Simulation summary

Calculations on VS [P6_3/mmc, hexagonal] with r2SCAN+rVV10 yield a volume of 15.5 Å³/atom. In the lab, it shows a volume of 14.21 Å³/atom (diffraction).
Calculations on GaSe [C2/m, monoclinic] with HSE06 yield a calculated least direct gap of 2.16 eV and a calculated band gap with spin-orbit coupling of 2.14 eV. Experimentally, GaSe (P-6m2) has a smallest direct gap of 2.13 eV (10 K, quoted from Cingolani 1988) and a band gap of 1.94 eV (band-edge photoluminescence peak).
With r2SCAN, we obtain for In2Ta5C4 [P-3m1, trigonal] (spin-unpolarized) a formation energy of -0.49 eV/atom.
With LDA, we obtain for the (1 -1 0) Hf15MgC8N8 surface [P1, triclinic] a surface energy of 1.93 J/m2.
Calculations on KSrYB2O6 [R3m, rhombohedral] with an estimate of Ce³⁺'s light (r2SCAN+U ΔSCF and a learned potential's force constants, scaled to measurement) yield an estimated energy of Ce³⁺'s 5d-4f emission of 3.08 eV.
Calculations on Sc2KAsS2 [P6_3/mmc, hexagonal] with r2SCAN+rVV10 yield a formation energy of -1.90 eV/atom.
With r2SCAN+U+rVV10, we obtain for wolframite-type MoNiO4 a volume of 10.5 Å³/atom.
Calculations on Cu2IrO5 [C2/c] with r2SCAN yield a bulk modulus of 157 GPa.
With r2SCAN, we obtain for RhNiY2Si2 [Pmc2_1, orthorhombic] a magnetic moment of 0.00 μB/atom.
With r2SCAN, we obtain for Co4Zr3Si4 [I4/mmm, tetragonal] a volume of 14.2 Å³/atom.
Calculations on CuAl3PN5 [P21] with r2SCAN yield a density of 4.01 g/cm³, an energy above competing phases of 55 meV/atom and a cohesive energy of 5.27 eV/atom.
Calculations on the (001) surface of SrPdO3 [Pbca] with r2SCAN+rVV10 yield an adsorption energy of H2O by the try's functional of -0.98 eV.
With r2SCAN, we obtain for the (1 3 2) Zn3AuCu2 surface [Immm, orthorhombic] a work function of 4.81 eV.
Calculations on Li2TeO4 [P4_122, tetragonal] with r2SCAN+rVV10 yield a calculated least direct gap of 3.27 eV.
With r2SCANh, we obtain for Si39C41 [C2, monoclinic] a calculated band gap of 2.16 eV.
With r2SCAN, we obtain for VHgAgO4 [Fdd2, orthorhombic] a formation energy of -1.45 eV/atom.